Ba₂CuSi (No. 160) by r²SCAN+rVV10 => atomic volume 36.1 A^3/atom
hcp Cd, ISPIN = 1 by r²SCAN+rVV10 => E_form 0.00 eV/atom [experiment: Cd (α): formation enthalpy = -0.14 kcal/mol]
LiNi2MnO4 (Cmmm) by r²SCAN+U => atomic volume 9.1 A^3/atom
Fe₁₅Pd₄₄P (No. 83) by r2SCAN => atomic volume 14.4 A^3/atom
Zr₂NiAl₃ (No. 166) by r2SCAN => E_form -0.63 eV/atom
Cs₂NaFe₂Co₁₀As₃₆ (No. 147) by r2SCAN => bulk modulus 116 GPa
GdCd₇Zn₈AsTe₇Se₈ (No. 8) by r²SCAN+rVV10 => atomic volume 28.1 A^3/atom
Fe₂Pd₂Pt (No. 139) by r2SCAN => E_form -0.23 eV/atom
ScReN₃ (No. 63) by r2SCAN => bulk modulus 272 GPa
KGe₂TaO₇ (No. 163) by r2SCAN => magnetic moment 0.00 μ_B/atom
HfTa₂Co₂CuInSnGe (112̄0) (No. 156), ISPIN = 1 by r2SCAN => surface energy per unit area 2.21 J/m^2
HfHg (P21/m) by r2SCAN => energy relative to the most stable decomposition products 34 meV atom⁻¹, Fermi-level density of states 0.64 per eV per atom
KSnP (No. 160) by HSE06+D3 => E_form -0.44 eV/atom
TiGe₃O₈ (No. 152) by HSE06 => computed band gap E_g 5.90 eV
Mg₄N₂Te (No. 227) by r²SCAN+rVV10 => atomic volume 16.9 A^3/atom
CsPrTeCl₂ (No. 62) by r²SCAN+rVV10 => atomic volume 36.2 A^3/atom
HfCl₂ (No. 194) by r²SCAN+D4 => bulk modulus 37 GPa
monoclinic NiP₂ by HSE06 => computed E_g^dir 1.51 eV [experiment: band gap = 0.5 eV (monoclinic, polycrystal, thermal gap extrapolated to 0 K, resistivity vs temperature)]
Mg₂Zn₇InSbTeO₁₆ (No. 20) by HSE06 => E_form -1.66 eV/atom
CaHf2GeO7 (Cmcm) by r2SCAN => E_form -3.24 eV/atom
HgZnBe2Te4 (I-4), (100) surface by r2SCAN => surface energy per unit area 0.49 J/m^2
Zn₂InAl₃Se₈ (No. 5) by the study of doping limits (r²SCAN+rVV10, against HSE06's band edges) => p-type doping limit relative to the valence band maximum 0.97 eV, n-type pinning energy below the CBM 0.96 eV, lower of the two doping limits, each measured into the gap from its band edge 0.96 eV
Ca3Pd12Ag (Im-3m) by r2SCAN => crystal density 9.38 g/cm^3, energy relative to the most stable decomposition products 56 meV atom⁻¹, atomization energy per atom 4.03 eV/atom, Fermi-level density of states 1.05 per eV per atom
BaSn2O5 (Cmcm) by HSE06 => computed E_g^dir 3.52 eV, computed energy gap including spin-orbit interaction 3.09 eV, crystal density 6.47 g/cm^3, energy relative to the most stable decomposition products 126 meV atom⁻¹
Ge3N4 (P31c), (0001) surface by r²SCAN+rVV10 (remark: about 0.3 eV less on a face of like energy) => electron affinity χ from a semilocal functional 4.13 eV, E_vac − E_VBM (semilocal DFT) 6.93 eV
ZrW₃Zn (No. 99) by r2SCAN => magnetic moment 0.00 μ_B/atom
W₂N₃ (No. 193) by r2SCAN => E_form -0.57 eV/atom
pyrochlore Lu₂V₂O₇ by r2SCAN => largest atomic magnetic moment 0.83 Bohr magnetons, μ_0M 0.19 T, E(lowest non-FM order) − E(FM) 9 meV per magnetic atom [experiment: ordered moment = 0.97 μB (powder, for V, 5 K, SQUID saturation moment per V), saturation moment per atom = 0.169 μB (pyrochlore, 4.2 K)]
Ba₂Au₃Zn (No. 191) by r2SCAN => bulk modulus 47 GPa
TaNb₁₁Si₁₁B (No. 1) by r2SCAN => magnetic moment 0.00 μ_B/atom
K₃PO₄ (No. 198) by r2SCAN => magnetic moment 0.00 μ_B/atom
Zr₂WRe₃ (022̄1) (No. 166) by r2SCAN => surface energy per unit area 3.05 J/m^2